Compound & experiment & Theory & Computed band gap [eV] \\
\hline
willemite-type zinc germanate & band gap = 4.4 eV (powder, diffuse reflectance) & PBEsol & 2.1 \\